Computed values

| crystal | symmetry | system | functional | atomic volume [Å³ per atom] | observed |
|---|---|---|---|---|---|
| Ge3C | P-3m1 | - | PET-OMat-S (machine-learned potential) | 18.0 | - |
| rhombohedral SeTe₂Y₄ | No. 166 | - | GGA-PBEsol | 27.8 | - |
| tetragonal HfTa | No. 123 | - | GGA-PBE | 20.4 | - |
| rhombohedral BiCuS₂ | No. 160 | - | LDA | 22.0 | BiCuS2 (Pnma): volume 21.81 Å³/atom (diffraction) |
| hexagonal AgC₆ | No. 191 | - | PET-OMAD-S (machine-learned potential) | 13.0 | - |
| cubic Ba₄Sb₃ | No. 220 | - | r²SCAN | 41.6 | - |
| K2SeO | P-6m2 | - | GGA-PBE | 27.5 | - |
| orthorhombic Hf₂O₈TiZr | No. 35 | -1% uniaxial strain along [100] | GGA-PBE | 12.2 | - |
| tetragonal CaCu₂O₂ | No. 141 | - | MACE-MPA-0 (machine-learned potential) | 13.6 | - |
| In3PAsSb | P3m1 | - | LDA | 28.7 | - |
| Sn2GeSi7 | Cm | -1% biaxial strain in the (010) plane | PET-OMat-S (machine-learned potential) | 23.0 | - |
| monoclinic SbSe₅Ta | No. 6 | - | optB88-vdW | 35.1 | - |